* chalcopyrite InGaP2 (I-42d): DFT-HSE06 calculated E$_g$ (direct) 1.964 eV; vs experiment: InGaP2 (alloy, F-43m): band gap 1.9 eV (295 K)